DFT results

We ran DFT-LDA on CsF$_6$KMo [F$\bar{4}$3m] (ε_[111] = +1.6%, uniaxial) and found that its cell length a is 8.477 Å, its volumetric mass density is 4.166 g/cm^3, its mean nearest-neighbour (NN) spacing is 2.174 Å, its shortest F–neighbor distance in the first coordination shell is 1.943 Å, its largest F–ligand distance in the first coordination shell is 1.944 Å and its average lateral strain is -0.545 %.
We ran DFT (PBEsol) on CGe$_4$Si$_4$Sn [R3m] (at 2 GPa) and found that its cell length a is 3.799 Å, its unit-cell parameter c is 47.49 Å, its volumetric mass density is 4.477 g/cm^3, its mean nearest-neighbour (NN) spacing is 2.301 Å, its shortest Si–neighbor distance in the first coordination shell is 2.239 Å and its largest Si–ligand distance in the first coordination shell is 2.378 Å.
We ran DFT-LDA on AlC$_2$Ta$_3$ [P6$_3$/mmc] (ε_[0001] = -1.5%, uniaxial) and found that its cell length a is 3.076 Å, its unit-cell parameter c is 18.73 Å, its volumetric mass density is 12.85 g/cm^3, its mean nearest-neighbour (NN) spacing is 2.273 Å, its shortest Ta–neighbor distance in the first coordination shell is 2.162 Å and its largest Ta–ligand distance in the first coordination shell is 2.196 Å. In the lab, unstrained AlC2Ta3 (MAX phase, P63/mmc) shows a = 3.09, c = 19.15 Å. In the lab, unstrained AlC2Ta3 (P63/mmc) shows a density of 12.2 g/cm³ (theoretical density from lattice parameters).
When FeCr2Se4 [C2/m] (-1.5% biaxial strain in the (010) plane) is calculated with DFT-LDA, the cell length a is 11.93 Å, the b-axis length is 3.286 Å, the unit-cell parameter c is 5.820 Å, the volumetric mass density is 7.684 g/cm^3, the mean nearest-neighbour (NN) spacing is 2.327 Å and the shortest Se–neighbor distance in the first coordination shell is 2.310 Å. In the lab, unstrained FeCr2Se4 (monoclinic, NiAs-related, C2/m) shows a density of 5.71 g/cm³ (X-ray).
When NaMgBO3 [C2/c] (+1% uniaxial strain along [100]) is calculated with DFT (PBE), the cell length a is 5.108 Å, the b-axis length is 8.854 Å, the unit-cell parameter c is 5.574 Å, the volumetric mass density is 2.830 g/cm^3, the mean nearest-neighbour (NN) spacing is 1.700 Å and the shortest Mg–neighbor distance in the first coordination shell is 2.089 Å. As measured, NaMgBO3 (C2/c) has a = 5.013, b = 8.801, c = 5.528 Å (295 K, powder X-ray diffraction, on the paper's own axes).
We ran DFT (PBE) on YNiB4 [I4/mmm] and found that its cell length a is 7.530 Å and its unit-cell parameter c is 8.517 Å. In experiments on it, a = 7.535, c = 8.526 Å (298 K).
When NaOsS$_6$Sr$_2$ [Fm$\bar{3}$m] (at 6 GPa) is calculated with DFT (PBEsol), the cell length a is 9.309 Å, the volumetric mass density is 4.783 g/cm^3, the mean nearest-neighbour (NN) spacing is 2.487 Å, the shortest Na–neighbor distance in the first coordination shell is 2.382 Å, the largest Na–ligand distance in the first coordination shell is 2.382 Å and the ΔV/V$_0$ is -8.417 %.
When NaLiTa2O6 [R3] (+1.5% uniaxial strain along [0001]) is calculated with DFT (PBE), the cell length a is 5.378 Å, the unit-cell parameter c is 14.10 Å, the volumetric mass density is 6.881 g/cm^3, the mean nearest-neighbour (NN) spacing is 1.997 Å, the shortest Na–neighbor distance in the first coordination shell is 2.324 Å and the largest Na–ligand distance in the first coordination shell is 2.568 Å.
We ran DFT (PBEsol) on wurtzite InN [P63mc] and found that its cell length a is 3.540 Å, its unit-cell parameter c is 5.721 Å, its volumetric mass density is 6.889 g/cm^3 and its mean nearest-neighbour (NN) spacing is 2.159 Å. In the lab, it shows a = 3.533, c = 5.693 Å (hexagonal) and a density of 6.88 g/cm³.
When vacancy-ordered double perovskite Cl$_6$Cs$_2$Hf is calculated with DFT (PBE), the cell length a is 10.72 Å, the volumetric mass density is 3.537 g/cm^3 and the mean nearest-neighbour (NN) spacing is 2.761 Å. Experiment gives it a = 10.299 Å (12 K, powder X-ray diffraction) and a density of 3.9 g/cm³ (single crystal).
When ordered Ge$_{0.5}$Sn$_{2.5}$N$_4$ [Pm] (ε$_{biax}$ = +3% in the (001) plane) is calculated with DFT (PBE), the cell length a is 8.962 Å, the b-axis length is 3.511 Å, the unit-cell parameter c is 8.713 Å, the volumetric mass density is 5.519 g/cm^3, the mean nearest-neighbour (NN) spacing is 2.010 Å and the shortest Ge–neighbor distance in the first coordination shell is 1.862 Å.
We ran DFT (PBE) on MoO$_9$W$_2$ [Cmmm] and found that its cell length a is 7.460 Å, its b-axis length is 12.89 Å, its unit-cell parameter c is 3.829 Å, its volumetric mass density is 5.480 g/cm^3, its mean nearest-neighbour (NN) spacing is 1.915 Å and its shortest Mo–neighbor distance in the first coordination shell is 1.912 Å.
We ran DFT (PBEsol) on Au$_2$EuSn [Fm$\bar{3}$m] and found that its cell length a is 7.030 Å, its volumetric mass density is 12.71 g/cm^3, its mean nearest-neighbour (NN) spacing is 3.044 Å, its shortest Eu–neighbor distance in the first coordination shell is 3.044 Å and its largest Eu–ligand distance in the first coordination shell is 3.044 Å.
When a sheet of AlN is calculated with DFT (PBE), the cell length a is 3.126 Å, the mean nearest-neighbour (NN) spacing is 1.805 Å and the thickness t measured between outermost atomic centres is 0.000 Å.
When ordered PbSe$_{0.125}$Te$_{0.875}$ [C2/m] (ε_[010] = +1.6%, uniaxial) is calculated with DFT (PBE), the cell length a is 30.08 Å, the b-axis length is 4.687 Å, the unit-cell parameter c is 7.964 Å, the volumetric mass density is 7.814 g/cm^3, the mean nearest-neighbour (NN) spacing is 3.237 Å and the shortest Pb–neighbor distance in the first coordination shell is 3.151 Å.
We ran DFT (PBE) on K$_2$LiO$_6$Os$_2$ [R$\bar{3}$] and found that its cell length a is 5.428 Å, its unit-cell parameter c is 18.36 Å, its volumetric mass density is 5.971 g/cm^3 and its mean nearest-neighbour (NN) spacing is 2.158 Å.
We ran DFT (PBEsol) on Ge$_3$Ni$_5$ [C2/c] (at 5 GPa) and found that its cell length a is 10.60 Å, its b-axis length is 6.602 Å, its unit-cell parameter c is 6.225 Å, its volumetric mass density is 9.081 g/cm^3, its mean nearest-neighbour (NN) spacing is 2.344 Å and its shortest Ge–neighbor distance in the first coordination shell is 2.316 Å.
We ran DFT (PBEsol) on FeCd13 [C2/m] (-3% uniaxial strain along [010]) and found that its cell length a is 11.96 Å, its b-axis length is 8.161 Å, its unit-cell parameter c is 5.813 Å, its volumetric mass density is 9.065 g/cm^3, its mean nearest-neighbour (NN) spacing is 2.857 Å and its shortest Cd–neighbor distance in the first coordination shell is 2.837 Å.
When ordered NbMoS$_{0.5}$Se$_{3.5}$ [P3m1] (ε$_{biax}$ = +1% in the (0001) plane) is calculated with PBE+D3(BJ), the cell length a is 3.369 Å, the unit-cell parameter c is 24.95 Å, the volumetric mass density is 6.518 g/cm^3, the mean nearest-neighbour (NN) spacing is 2.546 Å, the shortest Mo–neighbor distance in the first coordination shell is 2.545 Å and the largest Mo–ligand distance in the first coordination shell is 2.546 Å.
We ran DFT (PBEsol) on ordered NiGe$_{0.25}$Si$_{0.75}$ [R3] (ε$_{biax}$ = -1.5% in the (0001) plane) and found that its cell length a is 6.268 Å, its unit-cell parameter c is 8.032 Å, its volumetric mass density is 7.140 g/cm^3, its mean nearest-neighbour (NN) spacing is 2.347 Å, its shortest Si–neighbor distance in the first coordination shell is 2.324 Å and its largest Si–ligand distance in the first coordination shell is 2.865 Å.
When LaYRu6Si4 [Pmmm] (-3% biaxial strain in the (010) plane) is calculated with DFT (PBEsol), the cell length a is 3.512 Å, the b-axis length is 5.701 Å, the unit-cell parameter c is 9.293 Å, the volumetric mass density is 8.446 g/cm^3, the mean nearest-neighbour (NN) spacing is 2.484 Å and the shortest Si–neighbor distance in the first coordination shell is 2.346 Å.
When NbP [Pnma] is calculated with DFT (PBEsol), the cell length a is 5.962 Å, the b-axis length is 3.296 Å, the unit-cell parameter c is 6.449 Å, the volumetric mass density is 6.493 g/cm^3, the mean nearest-neighbour (NN) spacing is 2.481 Å and the shortest Nb–neighbor distance in the first coordination shell is 2.481 Å. In experiments on NbP (tetragonal, I41md), the density is 6.5 g/cm³ (298 K).
We ran PBE+U on GdRbSe$_4$Si [P2$_1$2$_1$2$_1$] and found that its cell length a is 6.756 Å, its b-axis length is 7.058 Å and its unit-cell parameter c is 18.06 Å.
When tetragonal BeCdSi2P4 [I-4, #82] (under 8 GPa pressure) is calculated with DFT (PBE), the cell length a is 5.249 Å, the unit-cell parameter c is 10.26 Å, the volumetric mass density is 3.542 g/cm^3, the mean nearest-neighbour (NN) spacing is 2.204 Å, the shortest P–neighbor distance in the first coordination shell is 2.146 Å and the largest P–ligand distance in the first coordination shell is 2.452 Å.
We ran DFT (PBEsol) on ordered PbSe$_{0.5}$Te$_{0.5}$ [C2/m] and found that its cell length a is 14.73 Å, its b-axis length is 4.435 Å, its unit-cell parameter c is 7.661 Å, its volumetric mass density is 8.366 g/cm^3, its mean nearest-neighbour (NN) spacing is 3.103 Å and its ∠(a, c) of the conventional cell is 99.87 °.
When PdCr2RuP4 [P-3m1] (-1.2% biaxial strain in the (0001) plane) is calculated with DFT (PBE), the cell length a is 3.305 Å, the unit-cell parameter c is 11.51 Å, the volumetric mass density is 6.637 g/cm^3, the mean nearest-neighbour (NN) spacing is 2.357 Å, the shortest P–neighbor distance in the first coordination shell is 2.318 Å and the largest P–ligand distance in the first coordination shell is 2.660 Å.
When CoNi$_2$Pd$_3$ [C2/m] (ε_[001] = -1.5%, uniaxial) is calculated with DFT-LDA, the cell length a is 13.51 Å, the b-axis length is 2.646 Å, the unit-cell parameter c is 4.346 Å, the volumetric mass density is 11.14 g/cm^3, the mean nearest-neighbour (NN) spacing is 2.541 Å and the shortest Pd–neighbor distance in the first coordination shell is 2.539 Å.
We ran DFT (PBE) on L10 AuCu (at 1.5 GPa) and found that its cell length a is 2.867 Å, its unit-cell parameter c is 3.613 Å, its volumetric mass density is 14.57 g/cm^3, its mean nearest-neighbour (NN) spacing is 2.715 Å, its shortest Au–neighbor distance in the first coordination shell is 2.715 Å and its largest Au–ligand distance in the first coordination shell is 2.867 Å. Experimentally, AuCu (tetra-auricupride, P4/mmm) at ambient pressure has a density of 15.03 g/cm³. Experimentally, AuCu (P4/mmm) at ambient pressure has a = 2.8, c = 3.67 Å (diffraction).
We ran DFT (PBE) on MgZn3Sn2Si2N8 [C2] (+1.2% uniaxial strain along [100]) and found that its cell length a is 6.681 Å, its b-axis length is 8.895 Å, its unit-cell parameter c is 6.608 Å, its volumetric mass density is 5.295 g/cm^3, its mean nearest-neighbour (NN) spacing is 1.887 Å and its shortest Sn–neighbor distance in the first coordination shell is 2.076 Å.
When LiBiO3 [R-3c] (at 8 GPa) is calculated with DFT (PBEsol), the cell length a is 5.304 Å, the unit-cell parameter c is 13.85 Å, the volumetric mass density is 7.790 g/cm^3, the mean nearest-neighbour (NN) spacing is 1.895 Å, the shortest Bi–neighbor distance in the first coordination shell is 2.079 Å and the largest Bi–ligand distance in the first coordination shell is 2.079 Å.
We ran DFT (PBEsol) on ordered W$_{0.5}$Mo$_{0.5}$ [Cmmm] (ε_[001] = +1.5%, uniaxial) and found that its cell length a is 3.133 Å, its b-axis length is 4.415 Å, its unit-cell parameter c is 4.521 Å, its volumetric mass density is 14.86 g/cm^3, its mean nearest-neighbour (NN) spacing is 2.707 Å and its shortest W–neighbor distance in the first coordination shell is 2.707 Å.
We ran DFT (PBE) on Al$_2$Ga$_3$N$_6$Sc [P3m1] and found that its cell length a is 3.230 Å, its unit-cell parameter c is 15.73 Å, its volumetric mass density is 4.583 g/cm^3, its mean nearest-neighbour (NN) spacing is 1.950 Å, its shortest Ga–neighbor distance in the first coordination shell is 1.965 Å and its largest Ga–ligand distance in the first coordination shell is 1.990 Å.